Simulation summary

* Ni12AlGeSi2 (space group I4/mmm, no. 139): DFT (PBE) volume per atom 11 Å³/atom
* Ag2PdH2 (space group I4/mmm, no. 139): r2SCAN meta-GGA volume per atom 12 Å³/atom
* Al3GaSb2As2 (space group Cmm2): r2SCAN meta-GGA volume per atom 26 Å³/atom
* HfNbAl6 (space group C2/m): DFT (PBE) volume per atom 17 Å³/atom
* TaVH (space group Cm, no. 8): PET-OMAD-S (machine-learned potential) volume per atom 11 Å³/atom
* MgSiO3 (space group R3c): PET-OMat-S (machine-learned potential) volume per atom 9 Å³/atom [lab value: MgSiO3 (Pbca): volume 10.39 Å³/atom (diffraction)]
* Li4CdP2 (space group R-3m, no. 166): BLYP volume per atom 20 Å³/atom
* CdZnCl4 (space group C2/m): PBE+D3(BJ) volume per atom 23 Å³/atom